WC gives Pt2ZnSi2 in No. 12 a theoretical band gap of 0.00 eV.
SCAN gives Nb3WFe2 in P4/mmm (spins alternating (100) planes) (remark: doubtful: it includes the strain energy of another functional's geometry) a relative energy vs. the run started from ferromagnetic order of 27.65 meV per Fe atom.
PBEsol+SOC predicts that VN2S6 in R3 has an electronic density of states near the Fermi level (within about 0.2 eV) of 0.415 states/eV per atom.
PBEsol predicts that CdPb3Zn4Se8 in P3m1 (on the lattice of CdHg3Zn4Se8) has a theoretical band gap of 0.55 eV.
PBEsol predicts that Zr6SiP2 in No. 189 has a bulk modulus K of 145 GPa.
PET-OMAD-S (machine-learned potential) gives CuCoSnSe4 in No. 74 (+1% biaxial strain in the (001) plane) an elastic strain energy of 1.356 meV per atom and a mean biaxial stress (tension positive) of 1.033 GPa.
r2SCAN+rVV10 gives BaLi4Sb2 in R-3m a directional harmonic mean hole mass ⟨1/mh*⟩⁻¹ of 0.352 m0.
PBEsol gives C in No. 12 (+1% uniaxial strain along [100]) a cell volume per atom of 6.1 Å³ per atom. Experiment gives unstrained C (Fd-3m) a volume of 5.67 Å³/atom (323 K, diffraction).
PBEsol gives Cu2CdSnTe4 in I-42m a cell volume per atom of 29.5 Å³ per atom.
TM gives ZnSiSb2 in Pna21 (remark: doubtful: it includes the strain energy of another functional's geometry) a heat of formation of 0.12 eV/atom.
Stillinger-Weber (force field) gives Cd2Zn2STe3 in R3m (remark: without LO-TO splitting) a top zone-centre optical mode of 377 1/cm.
r2SCAN predicts that Zr2TaNbGe2 in Immm has a cell parameter a of 3.846 Å, a cell length b of 3.892 Å, a c-axis lattice parameter of 14.93 Å, a crystal density of 8.939 g/cm3, a mean nearest-neighbour distance of 2.775 Å and a minimum first-shell distance around Zr of 2.808 Å.
HISS+SOC gives Sc6TeSe in No. 38 an electronic density of states near the Fermi level (within about 0.2 eV) of 0.775 states/eV per atom.
EAM (force field) predicts that Fe2CoPt2Ni in No. 99 has a shear modulus (VRH average) of 51.91 GPa, a Hill-averaged Young's modulus of 142.6 GPa, a stiffness matrix element C11 of 281.8 GPa, a stiffness matrix element C12 of 132.1 GPa, a stiffness matrix element C13 of 176.5 GPa and a stiffness matrix element C33 of 185.6 GPa.
r2SCAN predicts that an isolated sheet of MoReS4 has a cell parameter a of 3.162 Å, a cell length b of 5.568 Å, a mean nearest-neighbour distance of 2.386 Å, a geometric thickness (center to center of the outermost atoms) of 3.205 Å, a minimum first-shell distance around S of 2.370 Å and a longest S–X distance (X = first-shell neighbor) of 2.457 Å.
PET-OMat-S (machine-learned potential) gives Co6Ag2FeNi in No. 38 a shear modulus (VRH average) of 39.57 GPa, a Hill-averaged Young's modulus of 104.4 GPa, an isotropic Poisson ratio (VRH) of 0.319, a vL (polycrystal) of 4.060 km/s, a vt (polycrystal) of 2.094 km/s and an elastic Debye temperature θD of 300.1 K.
PBE0-1/3 gives C2H6N10S2 in No. 2 (+0.5% biaxial strain in the (001) plane) a theoretical minimum direct band gap of 4.799 eV.
MACE-MPA-0 (machine-learned potential) gives BeHgCdS3 in No. 44 a lowest zone-center optical phonon frequency (negative if imaginary) of 28.11 1/cm.
HSE06 gives SrCuSeF in No. 129 a theoretical band gap of 2.51 eV. Experimentally, SrCuSeF (P4/nmm) has a band gap of 2.8 eV (film, UV-vis-NIR optical transmission).
PET-OMAD-S+D3(BJ) (machine-learned potential) gives C14H8Se2 in No. 14 (+2% biaxial strain in the (100) plane) a cell volume per atom of 11.3 Å³ per atom. As measured, unstrained C14H8Se2 (P21/c) has a volume of 12.07 Å³/atom (298 K, diffraction).
OFR2 gives VPd7 in I4/mmm an electronic density of states near the Fermi level (within about 0.2 eV) of 0.973 states/eV per atom.
LDA gives CdSiAs2 in No. 8 an electronic density of states near the Fermi level (within about 0.4 eV) of 0.285 states/eV per atom.
SevenNet-0 (machine-learned potential) gives Ag2CdGeSe2Te2 in Fmm2 a lowest zone-center optical phonon frequency (negative if imaginary) of 15.65 1/cm.
PET-OMat-S (machine-learned potential) gives Pd2Cu13 in No. 2 a shear modulus (VRH average) of 47.02 GPa, a Hill-averaged Young's modulus of 127.3 GPa, an isotropic Poisson ratio (VRH) of 0.354, a vL (polycrystal) of 4.727 km/s, a vt (polycrystal) of 2.246 km/s and an elastic Debye temperature θD of 325.5 K.
r2SCAN predicts that CaZnSeTe in No. 160 has a lowest zone-center optical phonon frequency (negative if imaginary) of 26.06 1/cm.
r2SCAN+D3(BJ) gives C2H3N in No. 14 (at 6 GPa) a cell volume per atom of 7.6 Å³ per atom. Measurements on C2H3N (P21/c) at ambient pressure find a volume of 9.72 Å³/atom (293 K, diffraction).
MACE-MPA-0 (machine-learned potential) gives PbZn4S5 in No. 139 (remark: without LO-TO splitting) a top zone-centre optical mode of 302 1/cm.
PBEsol+D3(BJ) gives PbHg2Se2Te in No. 71 an electronic density of states near the Fermi level (within about 0.2 eV) of 0.344 states/eV per atom.
EV93 predicts that Fe2AgGa3 in No. 123 (spins ferromagnetic) has a magnetization M of 0.14 μB/atom.
TPSS gives FeZn6Ga6 in No. 12 (remark: doubtful: it includes the strain energy of another functional's geometry) a heat of formation of -0.02 eV/atom.
PBEsol predicts that LaFeGa3 in No. 107 has an electronic density of states near the Fermi level (within about 0.2 eV) of 1.002 states/eV per atom, a near-EF spin polarization of -49.07 % and a largest local magnetic moment (spin contribution) of 1.820 μB.
PET-OMat-S (machine-learned potential) predicts that Fe2Pt2PdNi in P4mm (remark: without LO-TO splitting) has a top zone-centre optical mode of 281 1/cm.